IrGa4Al (space group I4/mcm) by PET-MAD-S 1.6 (machine-learned potential) => formation energy -0.39 eV/atom
trigonal Ag₈Pd (space group P3̄m1) by r2SCAN => formation energy -0.02 eV/atom
monoclinic CdHfSi₂O₇ (space group C2) by MACE-MPA-0 (machine-learned potential) => formation energy -2.88 eV/atom
AgCuSnTe3 (space group P21/m) by r2SCAN => density of states within about 0.4 eV of the Fermi level 0.444 states/eV per atom
tetragonal Fe₇Pt (space group I4/mmm) by r2SCAN => volume 12.3 Å³/atom
YFeGe (space group P4/nmm) by MACE-MPA-0 (machine-learned potential) (remark: doubtful: it relaxed to a cell whose proportions differ from the given one's by over 8%) => formation energy -0.53 eV/atom
Ba2CaNbSe6 (space group C2/m) by SevenNet-0 (machine-learned potential) (remark: without LO-TO splitting) => highest zone-center phonon frequency 218 cm-1
Bi2O3 (space group P-421c), -1% biaxial strain in the (001) plane by r2SCAN => volume 17.1 Å³/atom; vs experiment: unstrained Bi2O3 (P-421c): volume 16.91 Å³/atom (diffraction)
trigonal Sn₃Ge₁₂C (space group P3m1) by MACE-MPA-0 (machine-learned potential) => formation energy 0.22 eV/atom
PX-phase lead titanium oxide (space group I4/m), at a pressure of 5 GPa by PBEsol => theoretical band gap 1.95 eV
trigonal PbGeTeO₆ (space group P312) by MACE-MPA-0 (machine-learned potential) => shear modulus (Hill average) 46.54 GPa, Young's modulus (Hill average) 120.0 GPa, elastic constant C11 208.6 GPa, elastic constant C12 88.90 GPa, elastic constant C13 46.80 GPa, elastic constant C33 121.3 GPa
orthorhombic HfPd₆Al (space group Amm2) by PET-MAD-S 1.6 (machine-learned potential) => shear modulus (Hill average) 72.26 GPa, Young's modulus (Hill average) 188.4 GPa, highest zone-centre vibration of the computed cell 238.1 cm⁻¹, energy relative to the P4/mmm order 4.914 meV/atom, Poisson's ratio (Hill average) 0.303, longitudinal speed of sound in a polycrystal 4.713 km/s